Calculated properties

According to DFT (PBEsol), Ba2AlBiO6 (Fm-3m) has a formation energy of -2.36 eV/atom.
At the SevenNet-0 (machine-learned potential) level, TiCo2 (Cmmm) shows a volume of 12.0 Å³/atom. Experiment gives TiCo2 (Fd-3m) a volume of 12.55 Å³/atom (diffraction).
At the PET-OMat-S (machine-learned potential) level, Sn3Ge7Si2 (Cm) shows a lowest optical phonon at the zone centre (negative if imaginary) of 26.61 cm⁻¹.
According to DFT (r2SCAN), La2Zr2O7 (C2/m) (-1.5% biaxial strain in the (001) plane) has a hole mass (harmonic mean over directions) of 1.638 m_e, an energy relative to the unstrained cell of 4.236 meV/atom and a mean in-plane stress, positive in tension of -2.387 GPa.
At the DFT (r2SCAN) level, PdSn3P4 (Pc) shows a density of states within about 0.4 eV of the Fermi level of 0.248 states/eV per atom and an energy relative to the I-42m order of 50.42 meV/atom.
According to hybrid DFT (HSE06), Co3Cu2AgIn2 (R3m) has a calculated band gap of 0.00 eV.
At the DFT (r2SCAN) level, Hf5Tl2N3 (R-3m) shows a density of states within about 0.2 eV of the Fermi level of 0.348 states/eV per atom.
According to optB88-vdW, Ti2W2C3 (R-3m) has a density of states within about 0.2 eV of the Fermi level of 0.486 states/eV per atom.